Computed values

When PtPdTe2Se2 (space group No. 6) (external pressure of 1.5 GPa) is calculated with LDA, the density of states N(E) averaged over approximately EF ± 0.2 eV is 0.427 states/eV per atom.
When InAlPAs (space group No. 156) is calculated with GFN1-xTB (tight binding), the lowest Γ-point phonon frequency excluding acoustic modes (imaginary reported as negative) is 17.56 cm^-1.
We ran GGA-PBEsol on Nb2AlN3 (space group C2/m) and found that its mean distance between the aluminum site and the 6 closest atoms is 2.023 Å.
We ran LDA+SOC on Ga2AlN3 (space group P3m1) (+4.5% biaxial strain in the (0001) plane) and found that its theoretical energy gap is 1.75 eV. Measurements on Ga2AlN3 (alloy, P63mc) find a band gap of 4.09 eV (film, photoluminescence peak).
When HfMo2TiO8 (hafnium molybdenum titanium oxide) (space group No. 10) (+1.5% strain along the [001] axis, no transverse cell relaxation) is calculated with r²SCAN, the density of states N(E) averaged over approximately EF ± 0.4 eV is 0.311 states/eV per atom, the spin polarization around the Fermi energy is 99.42 %, the largest on-site spin moment is 1.066 Bohr magnetons, the strain energy is 2.339 meV/atom and the σ_uniaxial (tensile > 0) is 4.320 GPa.
We ran GGA-PBEsol on W2MoO9 (tungsten molybdenum oxide) (space group No. 65) (+2.4% uniaxial strain parallel to [010]) and found that its strain energy is 8.921 meV/atom and its σ_uniaxial (tensile > 0) is 8.182 GPa.
We ran GGA-PBEsol on CaSrPt2O6 (calcium strontium platinum oxide) (space group No. 187) and found that its electron effective mass m* is 0.85 m₀.
When Ba2ZrMoO6 (space group Fm-3m) (-1.2% uniaxial strain along [111]) is calculated with LDA, the net magnetization is 0.00 μ_B/atom.
When CrTiCN (space group No. 47) ([010]–[001] shear strain: +3%) is calculated with GGA-PBEsol, the net magnetization is 0.00 μ_B/atom.
When Pt4AgZnIn2 intermetallic (space group No. 123) is calculated with revTPSS, the theoretical energy gap is 0.00 eV.
We ran vdW-DF-cx on CaPd2 intermetallic (space group No. 227) (keeping the CaNi2 lattice) and found that its density of states N(E) averaged over approximately EF ± 0.2 eV is 0.517 states/eV per atom.
We ran r²SCAN on RbCdBr3 (rubidium cadmium bromide) (space group No. 221) and found that its electron effective mass m* is 0.19 m₀.
We ran PET-OMAD-S (machine-learned potential) on HgZnSb (mercury zinc antimonide) (space group No. 129) (remark: doubtful: it relaxed to a cell whose proportions differ from the given one's by over 8%) and found that its mean atomic volume is 23.5 A^3/atom.
We ran GGA-PBEsol on Ba3Ga3Si2VO14 (space group No. 150) (remark: doubtful) and found that its electron effective mass m* is 1.63 m₀.
We ran GGA-PBE on Pd3GaBiS2 (palladium gallium bismuth sulfide) (space group No. 166) (biaxially strained by -3% in the (10-10) plane) and found that its unit-cell edge length c is 14.10 Å, its mass density is 8.276 g/cc, its mean nearest-neighbour distance is 2.507 Å, its minimum first-shell coordination distance d_min of Bi is 2.856 Å, its maximum distance from Bi to its first-shell neighbors is 2.902 Å and its lattice strain perpendicular to the (10-10) planes is 3.907 %.
We ran r²SCAN on FeNi5 (space group P-3m1) (at 8 GPa) and found that its density of states N(E) averaged over approximately EF ± 0.2 eV is 1.126 states/eV per atom, its spin polarization around the Fermi energy is -75.12 % and its largest on-site spin moment is 3.004 Bohr magnetons.
When In4Al2N4AsP (space group No. 8) (+3% uniaxial strain parallel to [010]) is calculated with GGA-PBEsol, the strain energy is 5.598 meV/atom and the σ_uniaxial (tensile > 0) is 3.569 GPa.
When ZnCl2 (zinc chloride) (space group No. 166) (keeping the MnCl2 lattice) is calculated with LDA (remark: doubtful), the hole eff. mass (directional harmonic avg.) is 1.685 m₀.
When Ga2AlAs3 (gallium aluminum arsenide) (space group No. 119) is calculated with GFN1-xTB (tight binding), the θD^el is 288.9 K.
When RuPt intermetallic (space group No. 123) (biaxially strained by +1.6% in the (001) plane) is calculated with r²SCAN, the cell length a is 2.758 Å, the unit-cell edge length c is 3.843 Å, the mass density is 16.83 g/cc, the mean nearest-neighbour distance is 2.738 Å, the minimum first-shell coordination distance d_min of Pt is 2.738 Å and the maximum distance from Pt to its first-shell neighbors is 2.758 Å.
We ran LDA on Mo2N (molybdenum nitride) (space group No. 166) (biaxially strained by -2.25% in the (0001) plane) and found that its density of states N(E) averaged over approximately EF ± 0.2 eV is 0.563 states/eV per atom and its average band velocity magnitude at EF is 4.108 10⁵ m/s.
We ran GGA-PBE on wurtzite AlP (space group P63mc) (+2% biaxial strain in the (0001) plane, other dimensions held) and found that its lowest Γ-point phonon frequency excluding acoustic modes (imaginary reported as negative) is 108.3 cm^-1.
We ran GW (G0W0 from PBE) on NaCl-type CsH and found that its theoretical energy gap is 4.22 eV. In experiments on it, the band gap is 4.4 eV (at zero pressure).
When Sr2HfSnO6 (strontium hafnium tin oxide) (space group No. 225) is calculated with HSE06, the theoretical energy gap is 5.45 eV.